{"compound": "WC-type niobium nitride", "space_group": "P6̄m2, No. 187", "method": "RPBE", "average volume per atom [Å³/atom]": 11, "observed": "volume 10.44 Å³/atom (diffraction)"}
{"compound": "Ba2SrTi3O9", "space_group": "Cmmm", "system": "-1.2% uniaxial strain along [010]", "method": "MACE-MPA-0+D3(BJ) (machine-learned potential)", "average volume per atom [Å³/atom]": 13}
{"compound": "EuNb₂O₆", "space_group": "P4/mmm, No. 123", "method": "SevenNet-0 (machine-learned potential)", "average volume per atom [Å³/atom]": 14}
{"compound": "VNiSi", "space_group": "P6̄2m, No. 189", "method": "PET-OMat-S (machine-learned potential)", "remark": "not the ground state", "average volume per atom [Å³/atom]": 12}
{"compound": "Zn₂SeTe", "space_group": "P3m1, No. 156", "method": "DFT (LDA)", "average volume per atom [Å³/atom]": 24}
{"compound": "TaNb2C3", "space_group": "Immm", "system": "-0.75% uniaxial strain along [001]", "method": "rev-vdW-DF2", "average volume per atom [Å³/atom]": 11}
{"compound": "Al₄PAsSb₂", "space_group": "Cm, No. 8", "system": "+2% isotropic strain within the (100) plane", "method": "MACE-MPA-0+D3(BJ) (machine-learned potential)", "average volume per atom [Å³/atom]": 25}
{"compound": "In₅Sn", "space_group": "C2/m, No. 12", "method": "PET-OMat-S (machine-learned potential)", "remark": "doubtful: it relaxed to a cell whose proportions differ from the given one's by over 8%", "average volume per atom [Å³/atom]": 28}
{"compound": "RuPtNi₂Ge₄", "space_group": "Pm, No. 6", "system": "-1.2% isotropic strain within the (001) plane", "method": "MACE-MPA-0 (machine-learned potential)", "average volume per atom [Å³/atom]": 15}
{"compound": "Cd₃HgTe₄", "space_group": "Pm, No. 6", "method": "Stillinger-Weber (force field)", "average volume per atom [Å³/atom]": 34}
{"compound": "MnPtNi₆", "space_group": "P4/mmm, No. 123", "system": "10 GPa", "method": "DFT-PBE", "average volume per atom [Å³/atom]": 11}
{"compound": "Pd₂Pt₂GeSi", "space_group": "P6̄m2, No. 187", "method": "MACE-MPA-0 (machine-learned potential)", "average volume per atom [Å³/atom]": 15}